Calculated properties

When hcp Y [P6₃/mmc] (-0.75% [112̄0] uniaxial strain) is calculated with DFT (r2SCAN) (remark: without LO-TO splitting), the maximum zone-center phonon frequency (no LO-TO splitting) is 158 cm-1.
When CdHgS2 [R3m] is calculated with DFT (PBE) (remark: without LO-TO splitting), the maximum zone-center phonon frequency (no LO-TO splitting) is 275 cm-1.
When monoclinic YSc₂Ga₃N₆ [C2] is calculated with PET-OMat-S (machine-learned potential) (remark: without LO-TO splitting), the maximum zone-center phonon frequency (no LO-TO splitting) is 635 cm-1.
Experimentally, ZrGeO4 (I41/a) has a highest zone-centre phonon of 802 cm⁻¹ (powder, Raman spectroscopy). We ran DFT-LDA on tetragonal ZrGeO₄ [I4̄m2] (remark: without LO-TO splitting) and found that its maximum zone-center phonon frequency (no LO-TO splitting) is 737 cm-1.
We ran PET-MAD-S 1.6 (machine-learned potential) on hexagonal Au₂V₃S₆Te [P6̄2m] (remark: without LO-TO splitting) and found that its maximum zone-center phonon frequency (no LO-TO splitting) is 465 cm-1.
When monoclinic ordered VGe₀.₅Si₁.₅ [C2] is calculated with DFT (PBEsol) (remark: without LO-TO splitting), the maximum zone-center phonon frequency (no LO-TO splitting) is 441 cm-1.
When unstrained C (hexagonal graphite, P63/mmc) is measured, the highest zone-centre phonon is 1588 cm⁻¹ (infrared spectroscopy). When graphite (C) [P63/mmc] (-1% biaxial strain in the (0001) plane) is calculated with rev-vdW-DF2 (remark: without LO-TO splitting), the maximum zone-center phonon frequency (no LO-TO splitting) is 1625 cm-1.
Experiment gives unstrained GaN (P63mc) a highest zone-centre phonon of 692 cm⁻¹ (300 K, inelastic x-ray scattering). We ran DFT (PBEsol) on α-GaN (+1.5% strain along the [112̄0] axis, no transverse cell relaxation) (remark: without LO-TO splitting) and found that its maximum zone-center phonon frequency (no LO-TO splitting) is 667 cm-1.
We ran DFT-LDA on hexagonal CdSc₂SnO₆ [P6̄m2] (remark: without LO-TO splitting) and found that its maximum zone-center phonon frequency (no LO-TO splitting) is 698 cm-1.
We ran EAM (force field) on WMoCo6 [P-6m2] (remark: without LO-TO splitting) and found that its maximum zone-center phonon frequency (no LO-TO splitting) is 294 cm-1.
When tetragonal YRu₂Si₂ [I4/mmm] (under 12 GPa) is calculated with DFT (PBE) (remark: without LO-TO splitting), the maximum zone-center phonon frequency (no LO-TO splitting) is 452 cm-1.
We ran r2SCAN+rVV10 on 1T-TiS₂ (remark: without LO-TO splitting) and found that its maximum zone-center phonon frequency (no LO-TO splitting) is 380 cm-1.
In the lab, GaSe0.5S0.5 (alloy, layered hexagonal, P63/mmc) shows a highest zone-centre phonon of 340 cm⁻¹ (Raman spectroscopy). We ran SevenNet-l3i5+D3(BJ) (machine-learned potential) on Ga2SeS [R3m] (remark: without LO-TO splitting) and found that its maximum zone-center phonon frequency (no LO-TO splitting) is 310 cm-1.
When In2Ga2P3Sb [Cm] is calculated with DFT (PBEsol) (remark: without LO-TO splitting), the maximum zone-center phonon frequency (no LO-TO splitting) is 346 cm-1.
When trigonal ordered Cd₀.₅Hg₀.₅S₀.₅Te₀.₅ [P3m1] (+1% isotropic strain within the (0001) plane) is calculated with PET-OMat-S (machine-learned potential) (remark: without LO-TO splitting), the maximum zone-center phonon frequency (no LO-TO splitting) is 239 cm-1.
When monoclinic ordered LiGa₀.₅Al₀.₅O₂ [C2/m] is calculated with PET-OMat-S (machine-learned potential) (remark: without LO-TO splitting), the maximum zone-center phonon frequency (no LO-TO splitting) is 623 cm-1.